First-principles data

[SevenNet-0 (machine-learned potential)] RuCo₇ intermetallic in Pmmm: Voigt–Reuss–Hill shear modulus = 55.90 GPa, Hill-averaged Young's modulus = 152.3 GPa, Hill-averaged Poisson ratio = 0.362, polycrystalline longitudinal elastic wave velocity vl = 5.204 km s⁻¹, transverse acoustic velocity vT in polycrystalline form = 2.417 km s⁻¹, Debye temperature from elastic constants = 362.9 K
[DFT-HSE06] zirconium chromium nitride (Zr₅CrN₆) in C2/m, at the lattice parameters of Ti₅CrN₆: computed band-gap energy = 0.00 eV
[DFT-r2SCAN] YPd5Al2 in I4/mmm: cell length a = 4.113 Å, unit-cell parameter c = 14.88 Å, density ρ = 8.906 g/cm³, mean nearest-neighbour distance = 2.644 Å [experiment: a = 4.121, c = 14.822 Å (tetragonal ZrNi2Al5-type, powder, X-ray diffraction)]
[MACE-MPA-0 (machine-learned potential)] Mn₃NP in Cmcm (remark: without LO-TO splitting): top zone-centre optical mode = 504 cm-1
[DFT-PBEsol] Pt₃Cu₇ intermetallic in Amm2: density ρ = 13.60 g/cm³, mean nearest-neighbour distance = 2.554 Å, cell length a = 3.702 Å, unit-cell parameter b = 3.705 Å, unit-cell parameter c = 18.34 Å, ⟨d⟩ from the Cu site to its 12 NNs = 2.599 Å
[DFT-HSE06] Rh₃AgCu₂Al₂ intermetallic in Pmmm, ε = +1.6% along [010], all other strain components zero: D(E) averaged from about 0.2 eV below to about 0.2 eV above EF = 0.213 states/eV per atom, elastic strain energy = 3.083 meV atom⁻¹, uniaxial stress (+ tensile, − compressive) = 4.416 GPa
[DFT-PBEsol] barium platinum nickel oxide (Ba₂PtNiO₆) in R-3m, at the lattice parameters of Sr₂PtNiO₆: mean nearest-neighbour distance = 2.074 Å, ⟨d⟩ from the Ba site to its 9 NNs = 2.724 Å
[PET-OMat-S (machine-learned potential)] In₃P₂As in I4/mmm: Voigt–Reuss–Hill shear modulus = 27.80 GPa, Hill-averaged Young's modulus = 72.35 GPa, elastic tensor component C11 = 98.18 GPa, elastic tensor component C12 = 58.78 GPa, elastic tensor component C13 = 26.15 GPa, elastic tensor component C33 = 127.4 GPa